Simulation summary

compound  space group  system  lab value  functional  remark  formation energy [eV per atom]
InGaBAlP4  Pm  -  -  DFT (PBEsol)  -  -0.2
1T-titanium diselenide  P-3m1  -  -  rSCAN  doubtful: it includes the strain energy of another functional's geometry  -1.3
Al2ClF5  I4/mmm  -  -  DFT (r2SCAN)  -  -3.4
TiTa2Si6  C222  -  -  MACE-MPA-0 (machine-learned potential)  -  -0.5
Sr3InN3  P63/m  -  -  DFT (r2SCAN)  doubtful: it includes the strain energy of another functional's geometry  -0.6
ScAl2InO6  R3  -  -  DFT (PBEsol)  -  -2.9
NaGeTaO5  C2/c  -  -  DFT (PBEsol)  -  -2.4
ZnAlGaSe4  I-4  -  -  SevenNet-0 (machine-learned potential)  -  -0.7
AgCuBr2  R3m  -  -  PET-OMat-S (machine-learned potential)  -  -0.4
CsInSe3  P21/c  -  -  DFT (LDA)  doubtful: it includes the strain energy of another functional's geometry  -0.7
ScGaN2  R-3m  -  -  optB88-vdW  doubtful: it includes the strain energy of another functional's geometry  -1.1
SiGe3  P3m1  -  -  DFT (PBE)  -  0.0
BaReO3  P63/mmc  -  -  DFT (PBE)  doubtful: it includes the strain energy of another functional's geometry  -1.9
rutile tin dioxide  -  -  formation enthalpy = -138.1 kcal/mol (291 K)  r2SCAN+rVV10  doubtful: it includes the strain energy of another functional's geometry  -2.0
AuInSn  C2/m  -  -  PET-OMAD-S (machine-learned potential)  -  -0.1
Li9Bi2Sb  Immm  -  -  DFT (PBEsol)  -  -0.6
Ge5Si7  Cm  -  -  DFT (r2SCAN)  -  0.0
Sr2MgB2S6  C2/m  -  -  RPBE  doubtful: it includes the strain energy of another functional's geometry  -1.1
InN  F-43m  -  InN (P63mc): formation enthalpy = -4.1 kcal/mol (298.15 K)  MACE-MPA-0 (machine-learned potential)  -  0.1
Ti2PtPdSi2  Pmn21  -  -  optB86b-vdW  doubtful: it includes the strain energy of another functional's geometry  -0.9
Ba6HfTiO10  I-42m  -  -  DFT (LDA)  doubtful: it includes the strain energy of another functional's geometry  -3.1
Ta2O5 (tantalum pentoxide)  Cmmm  -  Ta2O5 (β, orthorhombic): formation enthalpy = -2047.3 kJ/mol  DFT (PBEsol)  -  -2.9
Mn2IrPt  C2/m  -  -  DFT (LDA)  not the ground state; doubtful: it includes the strain energy of another functional's geometry  -0.1
CoCu3  C2/c  -  -  MACE-MPA-0 (machine-learned potential)  -  0.1
Mo2SSe3  P2/m  two-dimensional (2D) nanosheet, 1 monolayer  -  PET-MAD-S 1.6+D3(BJ) (machine-learned potential)  -  -0.7
orthorhombic PtSi  Pnma  -  formation enthalpy = -120 kJ/mol (298.15 K)  DFT (PBEsol)  doubtful: it includes the strain energy of another functional's geometry  -0.7
Ag2PdSn  Pmn21  -  -  DFT (PBEsol)  -  -0.2
In4SbAsP2  P-42m  -  -  PBE+D3(BJ)  -  -0.1
Cu2GeSe3  Cc  -  formation enthalpy = -173.9 kJ/mol (powder, 298 K, EMF with a solid Cu+ electrolyte)  DFT (PBEsol)  -  -0.2
AlIn7Te2Se3S3  P3m1  -  -  DFT (LDA)  -  -0.5
pyrite-type zinc diselenide  -  -  -  DFT (PBE)  -  -0.3
TaNb3Mo2  P-3m1  -  -  rSCAN  doubtful: it includes the strain energy of another functional's geometry  -0.1